Simulation summary

Q: What does r2SCAN+D3(BJ) give for TaMo$_3$SSe$_7$ (space group Pm, monoclinic)?
A: The density is 7.119 g/cm³, the mean distance to the nearest neighbour is 2.507 Å, the lattice constant a is 5.765 Å, the lattice constant b is 3.327 Å, the lattice constant c is 12.81 Å and the β of the conventional cell is 90.14 °.

Task: estimate the PBEsol result for SrAu$_5$ (space group P6/mmm, hexagonal).
Answer: density 14.35 g/cm³, mean distance to the nearest neighbour 2.871 Å, lattice constant a 5.595 Å, lattice constant c 4.578 Å and mean distance from the Sr site to its 18 nearest neighbours 3.486 Å
When it is measured, a = 5.627, c = 4.616 Å (diffraction).

Q: What does r²SCAN give for CsRbCu$_2$F$_6$ (space group I422, tetragonal) (at 2 GPa)?
A: The density is 5.249 g/cm³ and the change in volume is -5.054 %.

Task: estimate the PBEsol result for Rb$_2$FeO$_4$ (space group Cmcm, orthorhombic) (spins alternating (001) planes).
Answer: density 3.532 g/cm³ and mean distance to the nearest neighbour 1.995 Å